Calculated properties

crystal & space group & system & method & remark & result & expt. \\
\hline
tetragonal Sr$_2$GeTe$_2$F$_2$ & P-4m2 & - & PBEsol+SOC & - & electron effective mass 0.26 m_e & - \\
NbIrNiAl & F-43m & - & PET-OMat-S (machine-learned potential) & - & formation energy -0.5 eV/atom & - \\
monoclinic GaAl$_4$P$_2$N$_3$ & C2 & - & HISS+SOC & - & computed band gap 2.7 eV & - \\
MgHg2MnTe4 & P-4m2 & - & DFT (PBEsol) & not the ground state & bulk modulus 41 GPa & - \\
tetragonal Sr$_2$Mn$_3$As$_2$O$_2$ & I-4m2 & constrained to the Ba$_2$Mn$_3$As$_2$O$_2$ lattice & PBEsol+DMFT & - & largest lasting moment of a d shell in the paramagnet 4.676 μB; largest instantaneous moment of a d shell 4.707 μB & - \\
1T-TiS$_2$ & - & - & r2SCAN+D3(BJ) & - & lattice constant a 3.403 Å; lattice constant c 5.698 Å; density 3.254 g/cm³; mean distance to the nearest neighbour 2.415 Å; shortest distance from S to its first shell of neighbours 2.415 Å; longest distance from S to its first shell of neighbours 2.415 Å & a = 3.407, c = 5.695 Å (C6 (CdI2 type), 298 K, near-stoichiometric, slightly Ti-rich), density 3.22 g/cm³ (approximate) \\
A15 V$_3$Si & Pm-3n & uniaxial strain ε = -3% along [110] & AM05 & - & density of states within about 0.2 eV of the Fermi level 1.353 states/eV per atom; energy relative to the unstrained cell 4.246 meV/atom; uniaxial stress, positive in tension -5.219 GPa & - \\
Cu2NiSnO4 & P2/m & - & DFT (r2SCAN) & - & formation energy -1.2 eV/atom & - \\
NbNi2Ga & P4/mmm & - & DFT (PBEsol) & - & lowest optical phonon at the zone centre (negative if imaginary) 147.9 cm⁻¹; resistivity from phonons at 300 K (in the basal plane) 11.98 μΩ cm; resistivity from phonons at 300 K (along c) 13.74 μΩ cm; electron-phonon coupling constant λ 0.396; electrons' mean free path at 300 K 7.315 nm & NbNi2Ga (Fm-3m): electron–phonon coupling constant 0.5 (by McMillan's formula, McMillan formula) \\
cubic ZrNbF$_6$ & Fm-3m & - & DFT (PBEsol) & - & volume 18 Å³/atom & - \\
orthorhombic AlInPBi & Pmm2 & - & HLE17 & - & density of states within about 0.2 eV of the Fermi level 0.037 states/eV per atom & - \\
tetragonal Ga$_6$P$_2$As$_3$Sb & P-4m2 & - & DFT (PBEsol) & - & volume 23 Å³/atom & - \\
beta-TeO$_3$ & - & - & DD-PBE0 & - & computed band gap 3.2 eV & band gap 3.1 eV (reanalysis of a published diffuse reflectance spectrum) \\
tetragonal RaAuSeF & P4/nmm & - & hybrid DFT (HSE06) & - & volume 24 Å³/atom & - \\
rhombohedral CsBiS$_2$ & R3m & - & DFT (PBEsol) & - & electron effective mass 0.22 m_e & - \\
hexagonal ZrCuIn & P6$_3$/mmc & constrained to the ZrAuIn lattice & DFT (r2SCAN) & - & resistivity times mean free path, ρλ (along c) 33.61 10⁻¹⁶ Ω m² & - \\
tetragonal Cd$_4$S$_3$Se & I4/mmm & uniaxial strain ε = +1% along [100] & DFT (PBEsol) & - & volume 20 Å³/atom & - \\
In2O3 & C2/m & +3% uniaxial strain along [100] & PET-OMAD-S (machine-learned potential) & - & lowest optical phonon at the zone centre (negative if imaginary) 27.82 cm⁻¹ & - \\
tetragonal PdAu$_3$ & I4/mmm & - & hybrid DFT (HSE06) & - & lowest optical phonon at the zone centre (negative if imaginary) 87.07 cm⁻¹ & - \\
orthorhombic VGa & Cmcm & (001) biaxial strain, ε = +0.75% & hybrid DFT (HSE06) & - & volume 14 Å³/atom & - \\
monoclinic Ag$_2$SiSe$_3$ & P2$_1$/c & - & DFT (r2SCAN) & - & bulk modulus 36 GPa & - \\
O3-type NaFeO$_2$ & - & - & hybrid DFT (HSE06) & not the ground state & volume 11 Å³/atom & NaFeO2 (Pna21): volume 13.60 Å³/atom (diffraction) \\
tetragonal Ti$_2$Rh & I4/mmm & (001) biaxial strain, ε = -3.6% & HISS & - & lowest optical phonon at the zone centre (negative if imaginary) 188.2 cm⁻¹ & - \\
rhombohedral ZnSc$_4$P$_4$S & R3m & - & r2SCAN+SOC & - & formation energy -1.1 eV/atom & - \\
CMoN3Zr3 & Amm2 & - & PET-MAD-S 1.6 (machine-learned potential) & - & formation energy -1.4 eV/atom & - \\
rhombohedral HgGeF$_6$ & R-3 & - & DFT-LDA & doubtful: it includes the strain energy of another functional's geometry & formation energy -2.3 eV/atom & - \\
HfZrTiS6 & #156 & uniaxial strain ∥ [11-20]: +0.75% & HLE17 & doubtful: the cells may differ in a second way, such as a distortion that only some of them made, so their differences needn't come from the stated change & computed smallest direct gap 0.562 eV & - \\
cubic CsAu & Fm-3m & - & RS-DDH & - & computed smallest direct gap 3.409 eV & - \\
Ni5Al3 & Cmmm & +3% biaxial strain in the (010) plane, other dimensions held & CHGNet 0.3.0 (machine-learned potential) & doubtful: it relaxed to a cell whose proportions differ from the given one's by over 8% & lowest optical phonon at the zone centre (negative if imaginary) 37.00 cm⁻¹ & - \\
rhombohedral InPSnS & R3m & - & PET-OMat-S (machine-learned potential) & - & lowest optical phonon at the zone centre (negative if imaginary) 59.03 cm⁻¹ & - \\
orthorhombic ScCuHfS$_4$ & Imma & - & PET-OMAD-S (machine-learned potential) & - & shear modulus (Hill average) 35.85 GPa; Young's modulus (Hill average) 94.34 GPa; Poisson's ratio (Hill average) 0.316; longitudinal speed of sound in a polycrystal 5.114 km/s; transverse speed of sound in a polycrystal 2.654 km/s; elastic Debye temperature 329.4 K & - \\
rhombohedral BaGeN & R-3m & - & DFT (r2SCAN) & - & formation energy 0.3 eV/atom & - \\